DFT results

* BiScO3 [P3m1]: DFT-LDA average volume per atom 13 Å3/atom [experimental value: BiScO3 (C2): volume = 13.73 Å³/atom (diffraction)]
* greenockite (cadmium(II) sulfide): WC average volume per atom 25 Å3/atom [experimental value: volume = 25.12 Å³/atom (diffraction)]
* Rb2KFeF6 [Fm-3m]: PBE+U average volume per atom 18 Å3/atom [experimental value: volume = 17.44 Å³/atom (293 K, diffraction)]
* monoclinic Al2 Ge1 O7 Si1 [Cm], -0.75% isotropic strain within the (001) plane: rigid-ion Morse (force field) average volume per atom 10 Å3/atom
* orthorhombic Ir3 O8 Ti1 [Cmmm], [001] axis strained uniaxially by +1%: GGA-PBEsol average volume per atom 11 Å3/atom
* rhombohedral ordered Al1.5Ga0.5O3 [R3]: PET-MAD-S 1.6 (machine-learned potential) average volume per atom 9 Å3/atom
* trigonal Mo1 Nb1 S8 W2 [P3m1], 4 GPa: GFN1-xTB (tight binding) average volume per atom 16 Å3/atom
* tetragonal F4 Mn1 Ni1 [P4/nbm]: GGA-PBEsol average volume per atom 11 Å3/atom
* W4Ag [Fmmm], +2.4% biaxial strain in the (001) plane: MACE-MPA-0 (machine-learned potential) average volume per atom 17 Å3/atom
* beta-Mn2V2O7 [C2/m], +3% uniaxial strain along [100]: SevenNet-0 (machine-learned potential) average volume per atom 14 Å3/atom [experimental value: unstrained Mn2V2O7 (C2/m): volume = 12.85 Å³/atom (diffraction)]
* Fe3Co2Cu7 [P-4m2], at 8 GPa: EAM (force field) average volume per atom 11 Å3/atom
* cubic chromium monoantimonide [F-43m], 10 GPa: GGA-PBEsol average volume per atom 24 Å3/atom [experimental value: CrSb (P63/mmc) at ambient pressure: volume = 19.88 Å³/atom (diffraction)]
* monoclinic titanium orthosilicate [P2]: MACE-MPA-0 (machine-learned potential) average volume per atom 16 Å3/atom
* cubic Li3 Sb1 Te4 [Pm-3m]: GGA-PBEsol average volume per atom 25 Å3/atom
* rhombohedral ordered Sc0.4In0.4Ga0.2N [R3m], -0.5% isotropic strain within the (0001) plane: MACE-MPA-0 (machine-learned potential) average volume per atom 12 Å3/atom
* orthorhombic S1 Se2 Zn3 [Imm2]: PET-OMAD-S (machine-learned potential) average volume per atom 21 Å3/atom